Computed values

RbAu2AsS4 [I222], point defect Si_{As}, 1 in every 4 substituted by LDA => calculated largest eigenvalue gap in the neighborhood of the Fermi level 0.890 eV, calculated HOMO-LUMO gap 0.000 eV
CdInAlSe4 [I-4], S substituting for Se, 1 in 20 by DD-RSH-CAM => calculated largest eigenvalue gap in the neighborhood of the Fermi level 2.865 eV, calculated HOMO-LUMO gap 2.865 eV
delafossite CuInO2 [R-3m], Sb substituting for In, 1 in 7 by N12-SX => calculated largest eigenvalue gap in the neighborhood of the Fermi level 2.268 eV, calculated HOMO-LUMO gap 2.268 eV
CoTeBr [No. 8], neutral V<sub>Br</sub> center, 36 atoms/cell by GW (G₀W₀@r²SCAN) (remark: doubtful) => calculated largest eigenvalue gap in the neighborhood of the Fermi level 0.715 eV, calculated HOMO-LUMO gap 0.715 eV
Zr2Sn3S5Se5 [P3m1], neutral Zr vacancy (next to 6 S), 45-atom cell by HSE06+D3(BJ) => calculated largest eigenvalue gap in the neighborhood of the Fermi level 0.777 eV, calculated HOMO-LUMO gap 0.777 eV
SnAl4O7 [Pmn21], Bi substituting for Sn, 1 in 4 by HSE06 => calculated largest eigenvalue gap in the neighborhood of the Fermi level 2.313 eV, calculated HOMO-LUMO gap 1.477 eV, net μ<sub>spin</sub> per cell 1 μB
Ge<sub>2</sub>Si [No. 164] by r²SCAN+rVV10 => calculated largest eigenvalue gap in the neighborhood of the Fermi level 0.586 eV, calculated HOMO-LUMO gap 0.586 eV
ordered Ge<sub>0.125</sub>Si<sub>0.875</sub> [No. 115], P<sub>Si</sub> center (site 3 of 8), 7.14% P-doped by HSE06 => calculated largest eigenvalue gap in the neighborhood of the Fermi level 0.507 eV, calculated HOMO-LUMO gap 0.000 eV
Hf<sub>3</sub>Sr<sub>2</sub>S<sub>8</sub> [No. 12], P<sub>S</sub> center (site 2 of 3), substitution level 1/16 by PBEsol (remark: doubtful) => calculated largest eigenvalue gap in the neighborhood of the Fermi level 0.621 eV
ordered GaTe<sub>0.5</sub>S<sub>0.5</sub>, 2D sheet by HSE06 => calculated largest eigenvalue gap in the neighborhood of the Fermi level 2.118 eV, calculated HOMO-LUMO gap 2.118 eV
ZrAgKF<sub>6</sub> [No. 149], Br<sub>F</sub> center, 5.56% Br-doped by r²SCAN => calculated largest eigenvalue gap in the neighborhood of the Fermi level 3.641 eV, calculated HOMO-LUMO gap 3.641 eV
V<sub>2</sub>Nb<sub>2</sub>SrO<sub>11</sub> [No. 8], Sn<sub>V</sub> center (site 1 of 2), substitution level 1/4 by PBEsol (remark: doubtful) => calculated largest eigenvalue gap in the neighborhood of the Fermi level 2.503 eV; vs experiment: undoped V2Nb2SrO11 (Cm): band gap = 2.01 eV (powder, UV-vis diffuse reflectance)